Calculated properties

[optB88-vdW] Si2 Ta1 Zr1 (space group R-3m): DOS near E_F (about ±0.4 eV) = 0.516 states/eV per atom
[DFT (PBEsol)] Zr2PtNiSn2 (space group R3m), neutral Ni-on-Sn antisite (10-fold site), 24-atom cell (remark: doubtful): net spin magnetization integrated over the cell = 0.150 μB, largest local magnetic moment (spin contribution) = 0.028 μB
[DFT (PBEsol)] Hf1 N1 Ti1 (010) surface (space group Cmmm), 11.2 Å film: surface energy γ = 2.85 J/m^2
[PET-OMat-S (machine-learned potential)] Ge1 Ni2 Si1 (space group Pmm2): volume = 12.4 Å³ per atom
[PBE+D3] ZnAl2 (space group P-3m1), (10-10) surface, 14.5 Å film (remark: doubtful: it includes the strain energy of another functional's geometry): surface energy γ = 1.18 J/m^2
[HSEsol] hexagonal diamond (C), (10-10) face, 6.5 Å film, hydrogen-capped: ionisation energy = 3.90 eV
[DFT (PBEsol)] Ge1 O8 Sn3 (space group P3) (remark: doubtful: it includes the strain energy of another functional's geometry): formation energy = -1.37 eV/atom
[r2SCAN meta-GGA] Cu (space group Fm-3m), (111) surface, 8.4 Å film: E_vac − E_F = 4.77 eV; vs expt.: work function = 4.94 eV (single crystal, (111) face, clean surface)
[PET-MAD-S 1.6 (machine-learned potential)] C1 Ge1 Si2 (space group R3m): formation energy = 0.33 eV/atom
[PBE+D3(BJ)] VW2NbS8 (space group Pmm2): DOS near E_F (about ±0.4 eV) = 0.333 states/eV per atom, spin polarisation in the vicinity of the Fermi level = -10.96 %, largest local magnetic moment (spin contribution) = 0.568 μB
[PBE+D3(BJ)] Al2 Ga2 Ge1 O10 Si1 (space group P1) (remark: doubtful: it includes the strain energy of another functional's geometry): excess enthalpy over a mechanical mixture of Pc GaAlGeO5 and Pc GaAlSiO5 = 2.406 meV per atom
[DFT (PBE)] LaPd2AsP (space group I4mm) (remark: doubtful: it includes the strain energy of another functional's geometry): excess enthalpy over a mechanical mixture of I4/mmm LaPd2As2 and I4/mmm LaPd2P2 = -2.307 meV per atom
[DFT (PBEsol)] Br6 K2 P3 Rb1 Ti3 (space group P-62m): density = 3.466 g/cm^3, nearest-neighbor distance averaged over all atoms = 2.623 angstrom, lattice parameter a = 7.227 angstrom, lattice parameter c = 9.319 angstrom, mean interatomic distance between rubidium and its 6 nearest neighbouring atoms = 3.272 angstrom, mean interatomic distance between potassium and its 6 nearest neighbouring atoms = 3.151 angstrom
[DFT (PBEsol)] hcp Re (space group P6_3/mmc), neutral native Re interstitial, 48-atom cell, from the pure elements: energy of formation = 7.11 eV
[HSE06@PBE] K1 S1 (space group P-62m), neutral S-site vacancy (site 1 of 2), 36-atom cell: computed largest energy gap near the Fermi level = 2.624 eV, computed HOMO-LUMO gap = 2.624 eV
[DFT (PBE)] B20 RhGe (space group P2_13), neutral Ge antisite on the Rh site, 32-atom cell, Rh-rich (remark: doubtful: it includes the strain energy of another functional's geometry): energy of formation = 3.82 eV
[MACE-MPA-0 (machine-learned potential)] O4 Ta1 Y1 (space group Cmmm): volume = 13.6 Å³ per atom; vs expt.: O4 Ta1 Y1 (P2/c): volume = 12.21 Å³/atom (diffraction)
[PET-OMat-S (machine-learned potential)] Ga1 Se1 (11-20) surface (space group P6_3/mmc), 5.8 Å film: surface energy γ = 0.33 J/m^2
[r2SCAN+rVV10] ReTe2 (space group Pa-3) (remark: doubtful): DOS near E_F (about ±0.4 eV) = 0.962 states/eV per atom
[DFT-LDA] Cd1 Te1 (110) surface, 13.6 Å film: nearest-neighbor distance averaged over all atoms = 2.751 angstrom, z_max − z_min of the slab's atomic positions = 11.83 angstrom, minimum nearest-neighbour distance = 2.734 angstrom
[DFT (PBE)] Mo1 N1 Ti1 (space group I4_1md) (remark: doubtful: it includes the strain energy of another functional's geometry): formation energy = -0.94 eV/atom
[DFT (PBE)] Hf1 O2 (space group P4_2/nmc), F-on-O substitution, 1 in 16: computed largest energy gap near the Fermi level = 4.682 eV, computed HOMO-LUMO gap = 0.000 eV; vs expt.: undoped Hf1 O2 (monoclinic, P21/c): band gap = 6.0 eV (approximate)
[RPBE] Al2 As1 P1 (11-20) surface (space group R-3m), 9.1 Å film: E_vac − E_F = 4.52 eV
[r2SCAN+rVV10] H2 Mg4 O5 (space group P-3m1), nanosheet, 1 layer: average electron effective mass = 0.87 m_e
[DFT (PBE)] Cu1 Li1 O4 P1 (space group P-1), F-on-O substitution (site 3 of 8), 1 in 16 (remark: doubtful): computed largest energy gap near the Fermi level = 2.469 eV
[revTPSS] Ca1 F2 (001) surface (space group Pnma), 13.9 Å film: electron affinity = 0.89 eV
[HSEsol] N5 Sc4 Y1 (space group C2/m): computed largest energy gap near the Fermi level = 0.884 eV, computed HOMO-LUMO gap = 0.884 eV
[WC] Al1 Ga2 N3 (space group P3m1), neutral Al-site vacancy (site 2 of 2), 48-atom cell (remark: doubtful): computed largest energy gap near the Fermi level = 1.111 eV, computed HOMO-LUMO gap = 0.053 eV; vs expt.: Al1 Ga2 N3 (alloy, P63mc): band gap = 4.09 eV (film, photoluminescence peak)
[DFT (PBE)] Al2 Co1 Rh1 (110) surface (space group P4/mmm), 4.2 Å film: nearest-neighbor distance averaged over all atoms = 2.473 angstrom, z_max − z_min of the slab's atomic positions = 2.263 angstrom, minimum nearest-neighbour distance = 2.450 angstrom
[DFT (PBEsol)] W3MoS5Se3 (space group Pm), neutral Mo-on-Se antisite (next to 1 Mo and 2 W), 24-atom cell: net spin magnetization integrated over the cell = 2 μB, largest local magnetic moment (spin contribution) = 2.026 μB
[DFT (PBE)] As1 P1 Ru2 (100) surface (space group Pmn2_1), 6.4 Å film: E_vac − E_F = 4.83 eV
[optB88-vdW] Al6 Cu3 Pt1 (space group P3m1), neutral Cu-site vacancy (site 2 of 3), 30-atom cell: DOS near E_F (about ±0.4 eV) = 0.255 states/eV per atom